Simulation summary

[GGA-PBEsol] praseodymium nitride (PrN) (space group Fm-3m, #225): cell volume per atom = 15.4 Å³/atom; vs measured: volume = 17.07 Å³/atom (diffraction)
[GGA-PBE] TiVO4, atomically thin sheet, ΔL/L_0 = +1.5% along the in-plane direction orthogonal to a shortest lattice vector, other dimensions clamped: E_vac − E_F = 6.28 eV